Computed values

## MnFe3PdNi3 in P4mm, +1% uniaxial strain along [110], other dimensions held
PBE results
magnetization M: 1.77 μB per atom

## ordered NiGe₀.₅Si₀.₅ in P2₁/c, #14
MACE-MPA-0 (machine-learned potential) results
lowest ω_opt(Γ) (< 0 if imaginary): 96.11 cm⁻¹

## Ti₃Co₃GeSi₂ in P6̄, #174
WC results
D(E) averaged from about 0.2 eV below to about 0.2 eV above EF: 0.779 states/eV per atom

## Fe4CoPt3 in I4/mmm, -1.2% biaxial strain in the (001) plane
PBE results
remark: doubtful
ΔE vs. the undeformed cell: 3.117 meV per atom

## CdSn₃O₄ in P4mm, #99, 1 GPa
rev-vdW-DF2 results
length of lattice vector a: 3.906 Å
lattice constant c: 9.116 Å
calculated density: 6.358 g/cc
average nearest-neighbor distance: 2.225 Å
Cd-site bond length averaged over the 4 nearest neighbours: 2.205 Å

## PbMgSSe in Pmm2
PET-OMat-S (machine-learned potential) results
volume per atom: 26.7 Å3/atom

## HgZnBiI in P3m1, #156
PET-MAD-S 1.6+D3(BJ) (machine-learned potential) results
K0: 30 GPa

## CdO (cadmium monoxide), two-dimensional (2D) nanosheet, lattice fixed to that of SnO
MACE-MPA-0 (machine-learned potential) results
remark: without LO-TO splitting
maximum zone-center phonon frequency (no LO-TO splitting): 451 cm⁻¹

## CdBiO₂Cl, two-dimensional (2D) nanosheet
PBEsol results
reciprocal of the direction-averaged inverse hole effective mass: 3.810 m₀

## Nb₃CrN₄ in Imm2, #44, biaxially strained by -1.5% in the (010) plane
RPBE results
DOS at EF: 0.357 states/eV per atom

## LaBiAl₂O₆ in R32, #155, 7.5 GPa
PBEsol results
length of lattice vector a: 5.288 Å
calculated density: 7.979 g/cc
average nearest-neighbor distance: 1.984 Å
Al-site bond length averaged over the 6 nearest neighbours: 1.878 Å

## Co₂NiSi₆ in I4/mmm, #139, biaxially strained by +1% in the (001) plane
PBEsol results
calculated energy band gap: 0.00 eV

## HfGeO4 in P-4m2
MACE-MPA-0+D3(BJ) (machine-learned potential) results
volume per atom: 10.5 Å3/atom
experiment: HfGeO4 (I41/a): volume = 10.34 Å³/atom (diffraction)

## ordered HgS₀.₇₅Te₀.₂₅ in I4̄2m, #121, I4̄2m ordered phase
LDA results
volume per atom: 26.8 Å3/atom

## ordered PbS₀.₅Se₀.₂₅Te₀.₂₅ in P2/m, #10
PET-MAD-S 1.6 (machine-learned potential) results
K0: 48 GPa

## ordered In₀.₅Ga₀.₅As in P3m1, #156
PBE results
K0: 52 GPa

## Sn₂Si₃CGe₄ in Imm2, #44, biaxially strained by -1% in the (001) plane
PET-OMAD-S (machine-learned potential) results
volume per atom: 20.9 Å3/atom

## BaMg2 in P63/mmc
PBEsol results
volume per atom: 32.4 Å3/atom
experiment: volume = 34.16 Å³/atom (diffraction)

## TlGaSe₂ (thallium gallium selenide), two-dimensional (2D) nanosheet
PBE results
calculated energy band gap: 0.69 eV

## BaCo2AsPO8 in R3, -3% biaxial strain in the (0001) plane, other dimensions held
PBE results
maximum local spin moment: 2.573 Bohr magnetons
⟨σ∥⟩ (tension positive): -7.479 GPa

## Ba2SrSn3O9 in P4/mmm
HSE06@PBE results
calculated lowest direct bandgap: 3.347 eV

## Cd₂TiSnO₆ in R3, #146
PET-OMAD-S (machine-learned potential) results
volume per atom: 12.4 Å3/atom

## Zr3CN2 in C2/m
SevenNet-l3i5 (machine-learned potential) results
volume per atom: 12.6 Å3/atom

## layered Li₂MnO₃ in C2/m, #12, biaxially strained by -3% in the (001) plane
MACE-MPA-0 (machine-learned potential) results
ΔE vs. the undeformed cell: 17.74 meV per atom
⟨σ∥⟩ (tension positive): -11.52 GPa